rhombohedral CoAg (space group R-3m, No. 166) by MACE-MPA-0 (machine-learned potential) -> volume 14.6 Å³ per atom
rhombohedral Mg$_{3}$Hg$_{4}$Se$_{7}$ (space group R3m, No. 160), R3m chemical order, 29% hetero-pairs by SevenNet-0 (machine-learned potential) -> volume 29.2 Å³ per atom
monoclinic InB$_{3}$P$_{3}$As (space group Cm, No. 8), at 2 GPa by SevenNet-0 (machine-learned potential) -> volume 14.6 Å³ per atom
monoclinic HfTeSe$_{4}$ (space group C2/m, No. 12) by PET-MAD-S 1.6+D3(BJ) (machine-learned potential) -> volume 26.6 Å³ per atom
rock-salt HgSe (space group Fm-3m) by r²SCAN -> volume 23.7 Å³ per atom; vs measured: HgSe (F-43m): volume 28.15 Å³/atom (diffraction)
RbSeO2F (space group P21/m), +1.6% biaxial strain in the (001) plane by PBEsol -> volume 20.5 Å³ per atom
monoclinic AsSe (space group P2$_{1}$/c, No. 14), at 6 GPa by r2SCAN+D3(BJ) -> volume 21.8 Å³ per atom; vs measured: AsSe (P21/c) at ambient pressure: volume 26.61 Å³/atom (diffraction)
hexagonal Ba$_{5}$Ga$_{6}$ (space group P-6m2, No. 187) by SCAN+rVV10 -> volume 29.9 Å³ per atom
tetragonal Ag$_{2}$MnGeS$_{4}$ (space group I-4, No. 82), parallel (FM) spin order by r²SCAN -> volume 22.0 Å³ per atom
cubic GeS$_{2}$ (space group Pa-3, No. 205) by r2SCAN+D3(BJ) -> volume 17.5 Å³ per atom; vs measured: GeS2 (I-42d): volume 22.88 Å³/atom (diffraction)
tetragonal Ti$_{4}$Ru$_{2}$NiAl$_{9}$ (space group P4mm, No. 99), uniaxially strained by +1% along [001] by r²SCAN -> volume 14.8 Å³ per atom
tetragonal ordered PtGe$_{0.5}$Si$_{0.5}$ (space group P4/nmm, No. 129) by PET-OMat-S (machine-learned potential) -> volume 15.7 Å³ per atom
triclinic B$_{5}$P$_{2}$AsSb$_{2}$ (space group P1, No. 1), P1 chemical order, 56% hetero-pairs by MACE-MPA-0 (machine-learned potential) -> volume 14.7 Å³ per atom
trigonal Pb$_{3}$Cd$_{3}$SSe$_{5}$ (space group P3m1, No. 156) by PET-OMat-S (machine-learned potential) -> volume 26.2 Å³ per atom
monoclinic Sn$_{4}$Si$_{9}$C (space group Cm, No. 8), uniaxially strained by -0.8% along [001] by PBEsol -> volume 21.3 Å³ per atom
CoRu5Sn6 (space group C2/m) by r²SCAN (remark: doubtful) -> volume 19.4 Å³ per atom
triclinic C$_{8}$H$_{9}$IN$_{2}$O$_{3}$ (space group P-1, No. 2) by r2SCAN+D4 -> volume 11.2 Å³ per atom
tetragonal Ni$_{5}$LiP (space group P4/mmm, No. 123) by r²SCAN -> volume 11.1 Å³ per atom
orthorhombic Si$_{4}$CN$_{3}$ (space group Cmmm, No. 65) by PBEsol -> volume 9.0 Å³ per atom
Ba4SiGe3 (space group Cm), -1.6% uniaxial strain along [010] by HSE06 -> volume 32.3 Å³ per atom
orthorhombic CaYCu$_{2}$Ga$_{4}$ (space group Amm2, No. 38) by PET-MAD-S 1.6 (machine-learned potential) -> volume 17.8 Å³ per atom
Nb2SeS (space group Fmm2) by SevenNet-l3i5 (machine-learned potential) -> volume 17.3 Å³ per atom
tetragonal EuPtGe$_{3}$ (space group I4mm, No. 107) by PBEsol -> volume 19.6 Å³ per atom; vs measured: volume 20.05 Å³/atom (293 K, diffraction)
monoclinic K$_{4}$AuCuAsP (space group Cm, No. 8), at 1 GPa by PET-OMat-S (machine-learned potential) -> volume 27.4 Å³ per atom